Compound	Symmetry	Case	Functional	Remark	Result	experimental value
Hg2Pb2S5Sn	#160	-	PET-MAD-S 1.6 (machine-learned potential)	-	softest optical mode frequency at q = 0 (negative if unstable) -55.69 cm⁻¹	-
AlAsGaSb	#156	+2% biaxial strain parallel to (0001), zero out-of-plane strain	SCAN	-	hole eff. mass (directional harmonic avg.) 0.137 m0	-
AlIn2N3	#36	-	hybrid DFT (HSE06)	-	theoretical band gap 1.92 eV	-
Ge (germanium)	-	-	DFT (PBEsol)	-	Vickers hardness (empirical model) 7.261 GPa; isotropic aggregate V_P 4.996 km/s; aggregate shear-wave velocity V_S 3.015 km/s; Debye temperature Θ_D from the average sound velocity 350.0 K	Vickers hardness = 780 kgf/mm², or 7.65 GPa (diamond), longitudinal speed of sound = 5.4 km/s (low frequency), transverse speed of sound = 3.1 km/s (293 K), Debye temperature = 370 K (diamond)
ZnSe (zinc(II) selenide)	-	-	DFT (PBEsol)	-	theoretical direct gap E_g,dir 1.243 eV	band gap = 2.7 eV (bulk)
Pt2NiAg2Cu7	Pmmm	-3.6% biaxial strain in the (001) plane, other dimensions held	DFT (PBEsol)	-	average nearest-neighbor distance ⟨d_NN⟩ 2.507 Å; shortest Cu nearest-neighbour distance 2.490 Å; maximum first-shell bond length around copper 2.704 Å	-
SiCO4	C2	at 5 GPa	DFT (PBE)	-	theoretical band gap 4.72 eV	-
ordered TiSi0.75Ge0.25	#10	-	DFT (r2SCAN)	-	theoretical band gap 0.00 eV	-
BiNbO4 (bismuth niobate)	#65	-	DFT (r2SCAN)	-	hole eff. mass (directional harmonic avg.) 0.377 m0	-
HgTe	F-43m	on the lattice of CdTe	DFT (PBE)	without LO-TO splitting	ω_max(Γ) 103 cm⁻¹	HgTe (zinc blende, F-43m): highest zone-centre phonon = 116 cm⁻¹ (film, 1.5 K, resonant Raman scattering)
SnPtS4	P2/m	-2% biaxial strain in the (001) plane	PET-OMAD-S+D3(BJ) (machine-learned potential)	-	cell volume per atom 18.0 Å³ per atom	-
ordered Sn0.125Si0.875	#156	-	DFT (r2SCAN)	-	cell volume per atom 21.7 Å³ per atom	-
AsGa2InLi2	#156	-	PET-OMAD-S (machine-learned potential)	-	cell volume per atom 19.1 Å³ per atom	-
Mo3ReS8	#25	-1.5% (010) biaxial strain	PBE+D3(BJ)	-	unit cell dimension a 3.085 Å; unit-cell parameter b 12.12 Å; unit cell dimension c 5.366 Å; D_calc 6.047 g/cc; average nearest-neighbor distance ⟨d_NN⟩ 2.386 Å; shortest Mo nearest-neighbour distance 2.388 Å	-
B3CTi4	#6	-	PET-OMAD-S (machine-learned potential)	-	Hill-averaged shear modulus G_H 181.7 GPa; Young's modulus (Voigt–Reuss–Hill average) 420.9 GPa	-
Al2Ni	#164	-2.4% strain along [0001], no Poisson relaxation	PW91	doubtful	⟨v_F⟩ 5.968 10⁵ m/s	-